Simulation summary

Formula & Space group & Case & Theory & Remark & Result & lab value \\
\hline
As₂Se₃ (arsenic selenide) & - & atomically thin sheet, -0.8% uniaxial strain along the shortest lattice vector & PBE & - & valence band maximum below the vacuum level 4.93 eV & - \\
Cu & Fm-3m & - & optB88-vdW & - & cell volume per atom 12.2 Å^3/atom & volume = 11.49 Å³/atom (180 K, diffraction) \\
Be₃HgS₂Te₂ & P3m1 & - & PET-OMat-S (machine-learned potential) & - & E_f -0.41 eV/atom & - \\
CCr₃N₃Zr & P3m1 & - & PBEsol & - & net spin moment 0.05 μB per atom & - \\
CoHf₂Ni₂Si₄ & Imm2 & - & PBEsol & - & cell volume per atom 15.0 Å^3/atom & - \\
Cs₂ReCl₆ (cesium hexachlororhenate) & Fm-3m & - & RPBE & - & net spin moment 0.33 μB per atom & - \\
AlAsCo₂La₂ & P4mm & biaxially strained by +1% in the (001) plane & PBE & - & strain perpendicular to the (001) plane -1.104 % & - \\
Co₂Ni₃Ru₃ & P-4m2 & - & PBE & - & net spin moment 0.45 μB per atom & - \\
AlFeLa₂O₆ & P4/mmm & - & PBE+U & - & N(E) within ~0.2 eV of EF 0.030 states/eV per atom; spin polarisation of the electronic states near the Fermi level -5.56 % & - \\
PdNi & P-6m2 & +1.5% biaxial strain in the (10-10) plane & PBE & - & net spin moment 0.56 μB per atom & - \\
InN₄Y₃ & I4/mmm & - & r2SCAN & - & K0 168 GPa & - \\
Cd₂Ga₃InO₈ & R-3m & biaxially strained by +1.2% in the (0001) plane & PBEsol & - & cell volume per atom 12.2 Å^3/atom & - \\
CrMo₆N₈W & Pm & - & r2SCAN & - & N(E) within ~0.4 eV of EF 0.432 states/eV per atom & - \\
HgNb & Pmma & - & r2SCAN & - & N(E) within ~0.2 eV of EF 0.772 states/eV per atom; average Fermi velocity 3.436 10⁵ m/s & - \\
AlB2P2N & P3m1 & - & MACE-MPA-0 (machine-learned potential) & doubtful: it relaxed to a cell whose proportions differ from the given one's by over 8% & polycrystalline shear modulus in the Voigt-Reuss-Hill approximation 45.67 GPa; Hill-averaged Young's modulus 124.6 GPa; elastic stiffness coefficient c11 201.6 GPa; elastic stiffness coefficient c12 96.83 GPa; elastic stiffness coefficient c13 143.4 GPa; elastic stiffness coefficient c33 230.3 GPa & - \\
Ge₂PbSn & R3m & +1% axial strain in the [0001] direction & revTPSS & - & N(E) within ~0.2 eV of EF 0.118 states/eV per atom; strain energy per atom 0.661 meV per atom; uniaxial stress (tension positive) 0.673 GPa & - \\